Computed values

Within r2SCAN, ZrSnSe2S2 (space group P-4, No. 81) (+2.4% (110) biaxial strain, out-of-plane dimension fixed) is found to have a mean electron mass of 0.63 m_e.
ordered W0.5Mo0.5S2 (space group P-6m2, No. 187) was studied in r²SCAN+rVV10, where its energy of formation equals -1.01 eV/atom.
Within r2SCAN, Pb4MgSeTe4 (space group I4/mmm, No. 139) is found to have a density of 7.307 g/cm³, a mean distance to the nearest neighbour of 2.991 Å, a lattice constant a of 4.563 Å, a lattice constant c of 31.49 Å and a mean distance from the Mg site to its 6 nearest neighbours of 3.099 Å.
CrAsS4 (space group C2/m, No. 12) (relaxed from C2) was studied in r²SCAN+rVV10, where its shortest distance from Cr to another atom equals 2.392 Å.
Within mTASK, C18H14N2S4 (space group P21/c, No. 14) is found to have a hole mass (harmonic mean over directions) of 5.015 m_e.
Within PBEsol, ordered Sn0.5Ge0.5Se0.125S0.125Te0.75 (space group P-1, No. 2) (-1.2% (001) biaxial strain) is found to have a volume of 26.5 Å³/atom.
TeAsI (space group P3m1) was studied in HSE06+D3, where its volume equals 31.4 Å³/atom.
ScAgTe2 (space group P3m1, No. 156) was studied in r2SCAN, where its volume equals 29.3 Å³/atom.
Within r2SCAN, antiperovskite Ca3SnO (space group Pm-3m, No. 221) (uniaxial [111] strain of +1.5%) is found to have a volume of 22.7 Å³/atom. In experiments on unstrained Ca3SnO (Pm-3m), the volume is 22.59 Å³/atom (diffraction).
Within PBE0, Ge2Bi2Te5 (space group P1, No. 1) (P1-ordered, unlike-pair fraction 44%) (remark: doubtful: it includes the strain energy of another functional's geometry) is found to have an energy relative to the Cm order of -7.811 meV/atom.
Within LDA, ZnWN2 (space group P63/mmc) (remark: doubtful: the gap is so narrow that the bands may be inverted) is found to have a hole mass (harmonic mean over directions) of 0.663 m_e.
Within HSE06, La2TiZnAs2O2 (space group P-4m2, No. 115) is found to have an energy of formation of -2.05 eV/atom.
C20H10N2 (space group P-1, No. 2) (P = 2 GPa) was studied in GW (G0W0 from HSE06), where its computed smallest direct gap equals 2.280 eV.
Within r2SCAN, Ga7PAs2Sb4 (space group R3m, No. 160) is found to have a volume of 25.9 Å³/atom.
Within MACE-MPA-0 (machine-learned potential), BaSnZrTiO6 (space group P4mm) (-1.5% biaxial strain in the (001) plane) is found to have a volume of 14.7 Å³/atom.
Within MACE-MPA-0+D3(BJ) (machine-learned potential), LiO2Br (space group Cmcm) is found to have a shear modulus (Hill average) of 15.65 GPa, a Young's modulus (Hill average) of 39.70 GPa and a Poisson's ratio (Hill average) of 0.268.
CuSeF (space group C2/m, No. 12) was studied in r²SCAN+D3(BJ), where its energy of formation equals -0.73 eV/atom.
SrLaGa8 (space group C2/m, No. 12) was studied in r2SCAN, where its density of states within about 0.2 eV of the Fermi level equals 0.256 states/eV per atom.
Within PBEsol+DMFT, BaLuCuAlO5 (space group P4mm, No. 99) is found to have a largest lasting moment of a d shell in the paramagnet of 0.399 μB, a largest instantaneous moment of a d shell of 0.845 μB and a mass enhancement of the quasiparticles of 3.435.
MgAu4P2 (space group P42/mnm, No. 136) was studied in EV93, where its density of states within about 0.4 eV of the Fermi level equals 0.162 states/eV per atom.
SrMgZnSi2 (space group I-4) was studied in PET-OMat-S (machine-learned potential), where its transverse speed of sound in a polycrystal equals 3.151 km/s and its elastic Debye temperature equals 375.9 K.
Mn4Rh4CoIr3Si4 (space group P-43m) was studied in HISS, where its net moment equals 1.26 μB/atom.
Within PET-MAD-S 1.6+D3(BJ) (machine-learned potential), HgF2 (space group Pnma, No. 62) is found to have a bulk modulus of 80 GPa. Experiment gives HgF2 (Fm-3m) a bulk modulus of 94.4 GPa (powder, high-pressure X-ray diffraction).
Within LDA, Ag13In3 (space group Amm2, No. 38) is found to have a density of states within about 0.4 eV of the Fermi level of 0.297 states/eV per atom.
Within PBEsol, LiTiIrSn (space group F-43m) is found to have an elastic constant C44 of 101.5 GPa, a Poisson's ratio (Hill average) of 0.297, a longitudinal speed of sound in a polycrystal of 5.062 km/s, a transverse speed of sound in a polycrystal of 2.718 km/s and an elastic Debye temperature of 364.8 K.
Ta2OsIr2NiZn2 (space group P-4m2, No. 115) was studied in LDA, where its density of states within about 0.2 eV of the Fermi level equals 0.468 states/eV per atom.
Within PBEsol, chalcopyrite MgGeP2 is found to have a median energy of the optical transitions of 4.096 eV.
YLuC3N6 (space group R3, No. 146) was studied in r2SCAN, where its mean electron mass equals 1.35 m_e.
Within SevenNet-0 (machine-learned potential), Sr2CdBi2 (space group Cmc21, No. 36) is found to have a shear modulus (Hill average) of 10.90 GPa, a Young's modulus (Hill average) of 28.96 GPa, a Poisson's ratio (Hill average) of 0.328, a longitudinal speed of sound in a polycrystal of 2.553 km/s, a transverse speed of sound in a polycrystal of 1.290 km/s and an elastic Debye temperature of 130.7 K.
FeS6F2 (space group P-1) (spins alternating (001) planes) was studied in r²SCAN0, where its net moment equals 0.00 μB/atom.
ordered RuPSe0.5S0.5 (space group P-1, No. 2) (P-1-ordered, unlike-pair fraction 36%) was studied in PET-OMAD-S (machine-learned potential), where its volume equals 15.4 Å³/atom.
IrCo3Al4 (space group P4/mmm, No. 123) was studied in r2SCAN, where its volume equals 11.8 Å³/atom.